Q: What does r2SCAN+rVV10 give for hexagonal SnRbSb (space group P6_3mc, no. 186)?
A: The V/N is 38.2 Å^3/atom.

Task: estimate the r2SCAN+rVV10 result for shannonite dilead oxide carbonate.
Answer: mass per unit volume 7.69 g/cm³, energy above the convex hull of competing phases -15 meV per atom and crystal binding energy relative to isolated atoms 5.09 eV per atom

Q: What does r2SCAN+rVV10 give for orthorhombic ZrIn2OF4 (space group Pnma, no. 62)?
A: The V/N is 17.5 Å^3/atom.

Experimentally, Ag2Te (orthorhombic) has a formation enthalpy of -36 kJ/mol (298 K).
Q: What does HSE06 give for Ag2Te (space group P4/nmm) (no spin)?
A: The formation enthalpy is -0.14 eV per atom.

Q: What does r2SCAN give for monoclinic ReBiCs2O6 (space group Cm, no. 8) (remark: without LO-TO splitting)?
A: The highest-frequency Γ mode without LO–TO splitting is 1011 cm-1.

Task: estimate the r2SCAN result for rhombohedral Hg6AsO7B (space group R3, no. 146).
Answer: V/N 18.1 Å^3/atom

In experiments on BiO2 (C2/c), the volume is 13.98 Å³/atom (diffraction).
Q: What does r2SCAN give for monoclinic dibismuth tetroxide (space group C2/c, no. 15)?
A: The V/N is 14.3 Å^3/atom.

Task: estimate the a learned potential, harmonic, on a structure that the potential relaxed and DFT didn't result for monoclinic SICl (space group C2/c, no. 15).
Answer: lowest Γ-point optical phonon frequency from a machine-learned potential (negative if imaginary) 10 cm-1, MLIP highest zone-center phonon frequency without the non-analytical correction 531 cm-1, lowest phonon frequency at cell-doubling wavevectors from a machine-learning potential (negative if imaginary) -9 cm-1 and maximum phonon frequency (machine-learning potential) 533 cm-1

Q: What does r2SCAN+rVV10, from the optical spectrum give for rhombohedral LuHCl (space group R-3m, no. 166)?
A: The Drude plasma energy ħω_p is 1.64 eV.

Task: estimate the r2SCAN+rVV10 result for 1T-moly disulfide.
Answer: plasma frequency maximized over polarization directions 3.81 eV and average in-plane plasma frequency 3.81 eV

Q: What does r2SCAN give for monoclinic silver tetrachloroaurate (space group C2/c, no. 15)?
A: The maximum eigenvalue of the hole effective-mass tensor is 6.40 m_e, the energy separation to the next band at the valence band maximum is 0.19 eV, the minimum interband spacing to the next-higher band over near-edge electron states is 0.00 eV, the minimum splitting between the top two valence bands near the VBM is 0.00 eV, the largest r²SCAN effective mass of either carrier type along any direction is 10.22 m_e and the r2SCAN DOS effective mass of the heavier carrier (electron or hole) is 6.08 m_e.

Task: estimate the PBEsol, Reuss's bound at 300 K result for Yb3AuHg2Cd3 (space group P-62m).
Answer: bulk modulus in the Reuss approximation at room temperature calculated with the PBEsol functional 53 GPa

Task: estimate the r2SCAN result for rhombohedral ordered LaIn0.5Al0.5H6 (space group R-3, no. 148).
Answer: V/N 10.2 Å^3/atom

In the lab, SbAsO3 (P21/c) shows a volume of 16.22 Å³/atom (diffraction).
Task: estimate the r2SCAN+rVV10 result for orthorhombic SbAsO3 (space group Pca2_1, no. 29).
Answer: V/N 16.0 Å^3/atom

Q: What does r2SCAN give for cubic TlLa3H (space group Pm-3m, no. 221)?
A: The magnetization M is 0.44 Bohr magnetons per atom.

Task: estimate the r2SCAN+rVV10 result for In4Se3S (space group R3m).
Answer: V/N 28.7 Å^3/atom

Q: What does r2SCAN+rVV10 give for NdGaSb2 (space group C2221) (remark: 4f moments left out)?
A: The magnetization M is 0.00 Bohr magnetons per atom.

Q: What does r2SCAN give for monoclinic NH4In2Br3 (space group P2, no. 3)?
A: The magnetization M is 0.00 Bohr magnetons per atom.

Experimentally, LaMnO3 (R-3c) has a volume of 11.60 Å³/atom (diffraction).
Task: estimate the r2SCAN result for rhombohedral perovskite lanthanum manganese oxide.
Answer: V/N 12.0 Å^3/atom

Task: estimate the PBEsol result for monoclinic WPb2O5 (space group Cc, no. 9).
Answer: magnetization M 0.00 Bohr magnetons per atom

Q: What does r2SCAN give for orthorhombic Al2CaB6 (space group Pbam, no. 55)?
A: The planar-surface αs is 46 %, the −ε′/ε″ (555 nm) is 0.02, the reflectivity R(λ = 555 nm) is 43 %, the visible light transmission (VLT) at 10 nm film thickness is 36 %, the polarization contrast in reflectance at 555 nm is 24 points and the plasma frequency anisotropy ωp,mid/ωp,max along the principal axes is 0.34.

Q: What does r2SCAN give for tetragonal NiCaAs (space group I4_1md, no. 109)?
A: The mass per unit volume is 5.06 g/cm³, the energy above the convex hull of competing phases is 6 meV per atom, the crystal binding energy relative to isolated atoms is 4.10 eV per atom and the electronic density of states at the Fermi level N(EF) is 0.47 per eV per atom.

Q: What does phonons alone in PBEsol, at 300 K give for trigonal BiY2CaPo2 (space group P-3m1, no. 164)?
A: The electron mean free path at room temperature is 11.1 nm.

Q: What does PBEsol give for Ni2PdBe3 (space group P4/mmm)?
A: The magnetization M is 0.00 Bohr magnetons per atom.